formula  space group  system  theory  calculated E_gap [eV]  measured
monoclinic HgCd2Mg3Te6  Cm  -  PBEsol  0.96  -
monoclinic C10H8BrN3O2  P2_1/m  -1% biaxial strain in the (001) plane  TPSSh  3.13  -
orthorhombic PtNi5Ru4  Amm2  -  r²SCAN  0.00  -
CsGaSe3  Cc  +3% shear strain between [100] and [010]  PBEsol  1.61  CsGaSe3 (P21/c): optical gap = 2.17 eV (at an unstated temperature, by diffuse reflectance, on a powder)
GaCl3  P21/c  at 8 GPa  rev-vdW-DF2  3.04  -
tetragonal MoTaN  P4/nmm  at 6 GPa  HSE06  0.00  -
tetragonal Al2GaFe3  P4/mmm  -  HSE06  0.00  -
monoclinic SnMg2O4  C2/m  -  HSE06  4.22  -